Computed values

## cubic perovskite BaZrO3, +2.4% biaxial strain in the (110) plane, other dimensions held
PET-MAD-S 1.6+D3(BJ) (machine-learned potential) results
lowest optical phonon frequency at Γ (imaginary shown as negative): 76.66 cm^-1

## antifluorite Rb2S, -3% biaxial strain in the (001) plane
PBE results
static dielectric constant κ: 6

## HfO2 in Pca21, +2% biaxial strain in the (001) plane
PBEsol results
a-axis length: 5.309 Å
b lattice parameter: 5.098 Å
lattice parameter c: 4.961 Å
mass density: 10.41 g/cc
mean nearest-neighbour (NN) spacing: 2.067 Å
minimum distance from Hf to its nearest neighbors: 2.043 Å
lab value: unstrained HfO2 (phase not stated): density 10.2 g/cm³

## TiBiSc2O6 in R32
r2SCAN results
remark: doubtful
average DOS within approximately ±0.2 eV of the Fermi level: 0.144 states/eV per atom
electron spin polarization in an energy window around EF: 95.09 %

## Y3Sc4InN8 in Pm, No. 6, at 3 GPa
MACE-MPA-0 (machine-learned potential) results
mean atomic volume: 13 A^3/atom

## Mg3NiGe2O8 in P-3m1
PBE+U results
net spin moment: 0.0 Bohr magnetons per atom

## FeOCl in P2/c, No. 13, +1% uniaxial strain along [100]
PBE+U results
maximum spin magnetic moment on a single atom: 3.762 μB

## ordered Si0.5Sn0.5 in R-3m, No. 166
LDA results
average DOS within approximately ±0.2 eV of the Fermi level: 0.237 states/eV per atom

## ordered SnS0.5Se0.5 in Pmm2, No. 25, -1.5% uniaxial strain along [010]
PBE results
lowest optical phonon frequency at Γ (imaginary shown as negative): -27.10 cm^-1

## Hf3ZrN4 in Pm-3m
MACE-MPA-0 (machine-learned potential) results
mean atomic volume: 12 A^3/atom

## ordered GaAs0.5Sb0.5 in P3m1, No. 156, on the lattice of In2AsSb
r2SCAN+D4 results
computed electronic band gap: 0.0 eV
lab value: unstrained GaAs0.5Sb0.5 (alloy, F-43m): band gap 0.81 eV

## MgCd2Zn5Se8 in P3m1, No. 156
SevenNet-0 (machine-learned potential) results
lowest optical phonon frequency at Γ (imaginary shown as negative): 18.06 cm^-1

## ordered CuCl0.8Br0.2 in I4/mmm, No. 139
GFN1-xTB (tight binding) results
bulk elastic modulus: 80 GPa

## ordered PbS0.5Se0.5 in P3m1, No. 156, on the lattice of Hg2SSe
PBE results
lowest optical phonon frequency at Γ (imaginary shown as negative): -42.89 cm^-1

## ordered HgSe0.5Te0.5 in P3m1, No. 156, on the lattice of Cd2SeTe
r2SCANh results
remark: doubtful: the k-mesh, or the interpolation on it, may be too coarse
computed minimum direct energy gap: 0.237 eV

## HfZrV2S8 in P2/m, No. 10, no spin
r2SCAN+rVV10 results
remark: doubtful: it includes the strain energy of another functional's geometry
total energy referenced to the ferromagnetically initialised calculation: 240.0 meV per V atom

## BPS4 in I222, No. 23, +3.6% biaxial strain in the (001) plane
PBEsol+D3(BJ) results
computed electronic band gap: 1.5 eV
lab value: unstrained BPS4 (alloy, Ibam): band gap 3.3 eV (UV-vis-NIR spectroscopy)

## PtPdNi2Si4 in Pm, No. 6, -2% biaxial strain in the (010) plane
PBEsol results
computed electronic band gap: 0.0 eV

## Cd4S2SeTe in P3m1, No. 156, +1.2% shear strain between [0001] and [1-100]
PBEsol results
strain energy: 0.137 meV atom⁻¹
shearing stress (τ): 0.146 GPa

## Y3Sc2InN6 in P3m1, No. 156
WC results
remark: doubtful: it includes the strain energy of another functional's geometry
formation energy from the elements: -1.8 eV per atom

## BaHfCCl in R3m, No. 160
PW91 results
remark: doubtful: it includes the strain energy of another functional's geometry
formation energy from the elements: -0.8 eV per atom

## Ga3Al2N3Bi2 in R3m, No. 160
WC results
remark: doubtful: it includes the strain energy of another functional's geometry
formation energy from the elements: -0.3 eV per atom

## ZnIn2Se4 in Ama2
PBEsol results
hole eff. mass (directional harmonic avg.): 0.247 m_e
E − E(I-4 ordering): 11.32 meV atom⁻¹

## α-SnSe in Pnma, +2.4% biaxial strain in the (100) plane, other dimensions held
rev-vdW-DF2 results
mean nearest-neighbour (NN) spacing: 2.777 Å
minimum distance from Sn to its nearest neighbors: 2.777 Å
longest Sn–neighbour distance in the first coordination sphere: 2.848 Å

## GaBNAs in P3m1, at 0.5 GPa
LDA+SOC results
average DOS within approximately ±0.2 eV of the Fermi level: 0.212 states/eV per atom

## HgSiO3 in C2/m, No. 12
PBE results
remark: doubtful: it includes the strain energy of another functional's geometry
formation energy from the elements: -1.5 eV per atom

## C15 MgZn2 in Fd-3m, No. 227, started as R32
r2SCAN results
average DOS within approximately ±0.2 eV of the Fermi level: 0.207 states/eV per atom

## HfSn2SSe5, two-dimensional crystal, +1% uniaxial strain along a shortest lattice vector, other dimensions held
HSE06@PBE results
computed electronic band gap: 1.1 eV

## Fe3Si in Fm-3m, No. 225, at 10 GPa
PBE results
net spin moment: 1.2 Bohr magnetons per atom
lab value: Fe3Si (D0_3 (AlFe3 type), Fm-3m) at ambient pressure: saturation moment per atom 1.21 μB (6.5 K)

## TaVRe2 in P2/m, No. 10
PBE results
mean atomic volume: 15 A^3/atom

## ScNbO4 in P-4m2, No. 115, at 5 GPa
PBEsol results
volume strain εV: -2.507 %

## Ge3Si3N8 in Pm, -1% uniaxial strain along [001]
PBEsol results
computed electronic band gap: 3.3 eV